tetragonal Ti4GaGe (space group P4/mmm) | MACE-MPA-0 (machine-learned potential) (remark: without LO-TO splitting) | highest zone-center phonon: 252 cm⁻¹
stannite-type Cu2CdSnTe4, ε_[001] = +1.6%, uniaxial | DFT-LDA (remark: without LO-TO splitting) | highest zone-center phonon: 186 cm⁻¹; vs experimental value: unstrained Cu2CdSnTe4 (I-42m): highest zone-centre phonon = 196 cm⁻¹ (powder, Raman)
triclinic KCaI2Br (space group P1) | hybrid DFT (HSE06) | mean distance from I to its 4 nearest neighbours: 3.347 Å
monoclinic Sc2SnSiO7 (space group Cm) | DFT (PBEsol) (remark: without LO-TO splitting) | highest zone-center phonon: 1048 cm⁻¹